DFT results

We ran optB88-vdW on Sc2Sb2SeTe5 (R3m) (remark: doubtful: the gap is so narrow that the bands may be inverted) and found that its orientationally averaged effective hole mass (harmonic average) is 0.186 m₀.

We ran HSEsol on PbCdSeTe (P3m1) and found that its calculated band-gap energy is 1.22 eV.

We ran PBEsol on AlCuCo (P3m1) and found that its magnetic moment per atom is 0.36 μ_B/atom.

When Cr4CN3 (Pm-3m) (under 7.5 GPa) is calculated with r²SCAN (remark: doubtful), the incompressibility is 277 GPa.

We ran PBE+D3(BJ) on AsVSe4 (P-6m2) and found that its density is 5.860 g/cc, its mean NN distance is 2.572 Å, its unit cell dimension a is 3.356 Å, its unit cell dimension c is 12.83 Å and its mean bond length between the As site and its 6 nearest neighbours is 2.644 Å.

We ran PBE+D3(BJ) on double perovskite NbScBa2O6 and found that its incompressibility is 152 GPa.

We ran LDA on SnHfO4 (P-4m2) and found that its calculated band-gap energy is 1.82 eV.

We ran PET-MAD-S 1.6 (machine-learned potential) on MgS (P63mc) (at 12 GPa) and found that its V/N is 19.5 Å^3/atom. In experiments on MgS (Fm-3m) at ambient pressure, the volume is 17.61 Å³/atom (diffraction).

When GeSi2N4 (Imma) (under biaxial strain of +1.6% in the (001) plane, other dimensions fixed) is calculated with PBE, the mean NN distance is 1.857 Å, the minimum first-shell coordination distance d_min of Si is 1.807 Å and the longest Si bond length in the first coordination shell is 1.955 Å.

We ran r²SCAN on MgSnO2 (Imma) and found that its calculated band-gap energy is 2.09 eV.

We ran PBEsol on TiZrO4 (I-4m2) (uniaxial strain ∥ [110]: -1.2%) and found that its unit cell dimension a is 3.868 Å, its unit cell dimension c is 10.18 Å, its density is 4.430 g/cc, its mean NN distance is 1.975 Å, its minimum first-shell coordination distance d_min of Ti is 1.964 Å and its longest Ti bond length in the first coordination shell is 1.970 Å. As measured, unstrained TiZrO4 (orthorhombic, Pbcn) has a density of 5.06 g/cm³.

We ran PBEsol on B20 NiSi (P2_13) (uniaxial strain ∥ [001]: +2%) and found that its V/N is 11.2 Å^3/atom. In experiments on unstrained NiSi (Pnma), the volume is 12.09 Å³/atom (diffraction).

We ran PBEsol on Ta2CGe (R-3m) (remark: doubtful) and found that its unit cell dimension c is 19.85 Å.

We ran r2SCAN+D3(BJ) on moschelite (HgI) (uniaxial strain ∥ [100]: +1.5%) and found that its orientationally averaged effective hole mass (harmonic average) is 0.579 m₀, its E(ε) − E(0) is 0.041 meV/atom and its uniaxial stress (tension positive) is 0.028 GPa.

When AlSc3O6 (R3) is calculated with PBE (remark: doubtful: it includes the strain energy of another functional's geometry), the formation energy from the elements is -3.35 eV per atom.

When Ge2HfTiO6 (Amm2) is calculated with PW91, the V/N is 13.5 Å^3/atom.

We ran PBEsol on CsCNS (Pnma) ((001) in-plane biaxial strain of +0.5%) and found that its longest Cs bond length in the first coordination shell is 3.364 Å and its strain perpendicular to the (001) plane is -0.280 %.

We ran PBEsol on ZnMgTe2 (P-4m2) ((001) in-plane biaxial strain of +3%) and found that its E(ε) − E(0) is 7.678 meV/atom and its average in-plane stress (tensile positive) is 1.312 GPa.

We ran r2SCAN+SOC on VCu3O4 (I-42m) and found that its orientationally averaged effective hole mass (harmonic average) is 1.860 m₀.

When CsCl-type ZrCu is calculated with r²SCAN (remark: doubtful), the magnetic moment per atom is 0.00 μ_B/atom.

We ran PBEsol on Nb2CaBaO6 (P4/mmm) (constrained to the SrCaNb2O6 lattice) and found that its density of states within about 0.2 eV of the Fermi energy is 0.230 states/eV per atom.

We ran PBEsol on ScAlN2 (R-3m) and found that its density is 4.252 g/cc, its mean NN distance is 2.111 Å, its unit cell dimension a is 3.033 Å, its unit cell dimension c is 14.70 Å and its mean bond length between the Sc site and its 6 nearest neighbours is 2.193 Å.

When Fe (Fm-3m) is calculated with PBE (remark: doubtful), the magnetic moment per atom is 0.00 μ_B/atom. Measurements on Fe (bcc, Im-3m) find a saturation moment per atom of 2.2 μB.

We ran PBE on HYO2 (Pmn2_1) and found that its θ_D from elastic constants is 521.8 K.